DFT results

| Formula | Space group | Theory | Cell volume per atom [Å3/atom] | experiment |
|---|---|---|---|---|
| ordered HfSi0.5Ge0.5 | P4/mmm | HSE06 | 19.3 | - |
| Ni2Zr2Ge3 | Cmcm | PBEsol | 15.4 | - |
| K2NaTiOF5 | I4mm | SevenNet-l3i5 (machine-learned potential) | 15.3 | - |
| In2Au2Sn | P21/m | PET-OMAD-S (machine-learned potential) | 23.9 | - |
| LiSr4TaNb2O12 | I4/mmm | PBEsol | 12.8 | - |
| CrIn2Se2S2 | Imma | r²SCAN | 23.6 | - |
| ordered Pb5MgTe1.5Se3S1.5 | I4/mmm | PET-OMat-S (machine-learned potential) | 29.5 | - |
| ilmenite-type CdGeO3 | - | HSE06 | 11.4 | CdGeO3 (C2/c): volume = 13.41 Å³/atom (diffraction) |
| SrMg2I6 | C2/m | SevenNet-l3i5+D3(BJ) (machine-learned potential) | 37.2 | - |
| BaSr2Cu | R-3m | SevenNet-l3i5 (machine-learned potential) | 46.4 | - |
| RbFeS2 | C2/c | PBEsol | 24.0 | - |
| BaAg2Ge2 | I4/mmm | r²SCAN+SOC | 23.0 | volume = 22.42 Å³/atom (diffraction) |
| Nb3Ge2 | P4/mbm | PBEsol | 16.4 | - |
| SrPbSn2O6 | I-42m | PBEsol | 13.4 | - |
| Sc3Ga4Ge2 | P-62m | PET-MAD-S 1.6 (machine-learned potential) | 17.9 | - |
| MnFe | R-3m | LDA | 10.3 | - |
| Sr2AuN | R3m | r²SCAN | 24.3 | Sr2AuN (Cmcm): volume = 23.61 Å³/atom (diffraction) |
| Hg2STe | Fdd2 | MACE-MPA-0 (machine-learned potential) | 31.9 | - |
| Y2FeGa6 | Fm-3m | PBEsol | 17.4 | - |
| Ni3C | R-3c | PBEsol | 9.5 | - |
| PbCdZn2Se4 | I-4 | MACE-MPA-0+D3(BJ) (machine-learned potential) | 27.8 | - |
| CuAuInAlTe4 | I-4 | LDA | 28.8 | - |
| NiAgCu12Ge2 | Imm2 | SevenNet-l3i5 (machine-learned potential) | 12.6 | - |
| ZrPtPd4 | F-43m | PBEsol | 15.8 | - |
| ordered CsK0.5Rb0.5Te3 | Cm | PBEsol | 40.3 | - |
| ordered Hg0.8Zn0.2S | I-4m2 | PBEsol | 24.1 | - |
| Zr2AuZn | P4/mmm | r²SCAN | 19.0 | - |
| CaLi4AsP | P2/m | PBEsol | 17.1 | - |
| ScAuSi | P-6m2 | r²SCAN | 17.7 | volume = 17.42 Å³/atom (diffraction) |
| Mn4PdPtNi6 | C2/m | r²SCAN | 12.5 | - |
| Ca6NiRhCu2 | Pm | PET-OMat-S (machine-learned potential) | 25.3 | - |
| Ga2AlN3 | C2221 | r²SCAN | 11.0 | - |